First-principles data

## Zr3IrCu2Zn3 (No. 189)
PBEsol results
remark: without LO-TO splitting
highest zone-center phonon: 233 cm-1

## indium vanadate (No. 63)
HSE06 results
remark: without LO-TO splitting
highest zone-center phonon: 978 cm-1
experiment: highest zone-centre phonon 918 cm⁻¹ (Raman)